With DFT (PBEsol), we obtain for ilmenite CdTiO<sub>3</sub> (+2% biaxial strain in the (0001) plane) (remark: without LO-TO splitting) a top optical phonon of 655 cm-1. Experimentally, unstrained CdTiO3 (R-3) has a highest zone-centre phonon of 694 cm⁻¹ (powder, Raman spectroscopy).
With DFT (PBEsol), we obtain for rock-salt SrTe [Fm-3m] (-1.2% biaxial strain in the (111) plane) (remark: without LO-TO splitting) a top optical phonon of 124 cm-1.